DFT results

TaNbC (P3m1) was studied in SevenNet-0 (machine-learned potential), where its mean atomic volume equals 14.2 Å³ per atom.
Within PET-OMAD-S+D3(BJ) (machine-learned potential), ordered KBr0.5I0.5 (C2/m) is found to have a mean atomic volume of 36.2 Å³ per atom.
Within PBEsol, In3PAs2 (Imm2) is found to have a mean atomic volume of 27.3 Å³ per atom.
Within PET-OMAD-S (machine-learned potential), TaAs2 (C2/m) is found to have a mean atomic volume of 17.7 Å³ per atom.
ordered CsSn0.5Ge0.5Br3 (P4/mmm) (superlattice, 2/2 stacking) was studied in r²SCAN (remark: doubtful: differences from other cells or methods may come from unequal k-meshes, smearings or other settings), where its mean atomic volume equals 37.2 Å³ per atom.
Within r²SCAN, ordered ZrMo0.5W0.5N2 (P-6m2) (superlattice, 1/1 stacking) is found to have a mean atomic volume of 12.8 Å³ per atom.
Within PET-OMat-S (machine-learned potential), hexagonal diamond Si is found to have a mean atomic volume of 20.4 Å³ per atom. Measurements on Si (Fd-3m) find a volume of 20.02 Å³/atom (300 K, diffraction).
Within PBE, Al3Ga3As2Sb4 (Pc) (superlattice, 2/2 stacking) is found to have a mean atomic volume of 28.0 Å³ per atom.
Within PBE+D3, MgCdCl4 (C2/m) is found to have a mean atomic volume of 24.0 Å³ per atom.
PdPtGeSi (Pmn21) (superlattice, 2/2 stacking) was studied in PBEsol, where its mean atomic volume equals 15.4 Å³ per atom.
ordered SnSTe0.5Se0.5 (P3m1) (superlattice, 1/1 stacking) was studied in PBE+D3(BJ), where its mean atomic volume equals 25.3 Å³ per atom.
Within PBEsol, PtRuNi2Si4 (Pm) is found to have a mean atomic volume of 13.1 Å³ per atom.